formula, symmetry, system, method, remark, calculated band gap [eV], expt.
K2SrTa2O7, I4/mmm, -2% uniaxial strain along [110], HSE06, -, 3.62, "unstrained K2SrTa2O7 (I4/mmm): band gap = 3.8 eV (powder, diffuse reflectance)"
C₂HgN₂Se₂, C2/m, -, LDA, -, 1.70, -
molysite (FeCl₃), -, -, HSE06, not the ground state, 2.81, -
HfY₄Ge₃O₁₄, R3̄m, -, PBE0, -, 5.88, -
TiW₃Se₈, P6̄m2, -, r2SCAN, -, 0.00, -
Co₇Ta₂, C2/m, -, HSE06, -, 0.00, -
Cu3Au-type Ni₃Pt, -, moments aligned ferromagnetically, HSEsol, -, 0.00, -
Pd₃Ir₃Fe, Cm, -, HSE06, not the ground state, 0.00, -
GaPtZr₄, I422, -, HSE06, -, 0.00, -
ThSi2-type BaGe₂, -, -, TASK, -, 0.00, "BaGe2 (orthorhombic, Pnma): band gap = 1.0 eV"
GaAlNa₄F₁₀, C2/m, sheared by +3.6% between the [100] and [010] axes, CAM-B3LYP, -, 11.31, -
Zr3Co2Sn3, P-62m, -, revTPSS, -, 0.00, -